Computed values

cubic SrTiO3 in Pm-3m / HSE06 / calculated width of the largest electronic gap close to EF 3.309 eV / calculated electronic gap between occupied and empty levels 3.309 eV; vs experiment: band gap = 3.2 eV (powder, photoelectrochemical photocurrent spectrum)
CsCrTe2 in C2/m / LDA / calculated band-gap energy 0.46 eV
Rb2OsF6 in P-3m1, neutral Rb vacancy, 27-atom cell / HSE06 (remark: doubtful: the cell's symmetry or starting geometry may have kept it from a lower structure) / highest spin magnetic moment among all atomic sites 1.909 μ_B
ZnSiO₃ in Ibam, no. 72, Mn_{Si} center, 1 in 8 / DSH / calculated width of the largest electronic gap close to EF 5.818 eV / calculated electronic gap between occupied and empty levels 5.818 eV / net spin magnetization integrated over the cell 3 μ_B / highest spin magnetic moment among all atomic sites 2.820 μ_B